Simulation summary

Al2YLuO6 in P3m1 by DFT (PBEsol) → energy of formation -3.17 eV/atom
Pt3Ag in Pm-3m by DFT (PBE) → mean Fermi velocity 4.420 10⁵ m/s
Sr2TiHfO6 in P4/mmm by SCAN (remark: doubtful: it includes the strain energy of another functional's geometry) → energy of formation -3.62 eV/atom
Na3Eu3GaAs4 in P63mc by PBE+U → energy of formation -0.83 eV/atom
LiMg2 in P63/mmc by DFT-LDA (remark: doubtful) → density of states within about 0.2 eV of the Fermi level 0.375 states/eV per atom
BaIr2Bi2 in I4/mmm by DFT (PBEsol) → density of states within about 0.2 eV of the Fermi level 0.584 states/eV per atom, Drude plasma energy (mean over directions) 3.705 eV, Drude plasma energy (in the basal plane) 3.477 eV, Drude plasma energy (along c) 4.122 eV, resistivity times mean free path, ρλ (mean over directions) 17.56 10⁻¹⁶ Ω m², resistivity times mean free path, ρλ (in the basal plane) 19.84 10⁻¹⁶ Ω m²
Li2TaNbS6 in R3 by DFT (PBE) → hole mass (harmonic mean over directions) 0.823 m_e
cubic SrF2 in Fm-3m, +0.8% biaxial strain in the (110) plane by PBE+D3(BJ) → volume 16.4 Å³/atom; vs measured: unstrained SrF2 (Fm-3m): volume 16.26 Å³/atom (diffraction)
zinc-blende SiGe in F-43m by WC → volume 21.6 Å³/atom
CdSc2PbO6 in P-6m2, on the lattice of ZnSc2PbO6 by DFT (PBE) → mean distance to the nearest neighbour 2.088 Å, mean distance from the Cd site to its 5 nearest neighbours 2.134 Å
Tl3ClBr2 in P-6m2 by DFT (PBEsol) → bulk modulus 22 GPa
Pb2ZrTiO6 in Pmm2, +0.5% biaxial strain in the (001) plane by DFT (PBEsol) (remark: doubtful) → mean electron mass 1.03 m_e
La2ZnTiO6 in R-3, -1% biaxial strain in the (0001) plane by CHGNet 0.3.0 (machine-learned potential) → volume 12.5 Å³/atom; vs measured: unstrained La2ZnTiO6 (P21/c): volume 12.33 Å³/atom (diffraction)
In2TeSe in Cm, +1.12% shear strain between [001] and [010] by PBE0@PBE → calculated smallest direct gap 1.445 eV
ordered Sc0.75Al0.25N in R-3m by DFT (PBE) → elastic constant C33 452.6 GPa, elastic constant C44 136.2 GPa, Poisson's ratio (Hill average) 0.216, longitudinal speed of sound in a polycrystal 9.761 km/s, transverse speed of sound in a polycrystal 5.872 km/s, elastic Debye temperature 876.6 K
MnMoH in P3m1 by DFT-LDA → density of states within about 0.2 eV of the Fermi level 0.712 states/eV per atom, mean Fermi velocity 2.988 10⁵ m/s
PtCoNiSi6 in I4mm by DFT (PBE) → density of states within about 0.2 eV of the Fermi level 0.175 states/eV per atom
ZrWC2 in P4/mmm by DFT (PBEsol) → calculated band gap 0.00 eV
TaSiC2 in P-4m2 by DFT (PBE) → elastic constant C13 137.5 GPa, elastic constant C33 326.4 GPa, elastic constant C44 68.29 GPa, Poisson's ratio (Hill average) 0.355, longitudinal speed of sound in a polycrystal 5.980 km/s, transverse speed of sound in a polycrystal 2.837 km/s
LiNO3 in R-3c, +1.5% uniaxial strain along [11-20] by PET-MAD-S 1.6 (machine-learned potential) → energy relative to the unstrained cell 0.639 meV/atom, uniaxial stress, positive in tension 1.361 GPa
Fe in Im-3m, started as bcc by DFT-LDA → bulk modulus 255 GPa; vs measured: bulk modulus 165 GPa
InGa3Se3S in P3m1, +1.5% uniaxial strain along [0001] by GW (G₀W₀@PBE) → calculated smallest direct gap 1.788 eV
MnNiF4 in Cmmm by r2SCAN meta-GGA → largest spin moment on one atom 4.576 μB
zinc blende GaN by HSE06 hybrid DFT → calculated smallest direct gap 2.775 eV; vs measured: band gap 3.3 eV (zincblende, low temperature)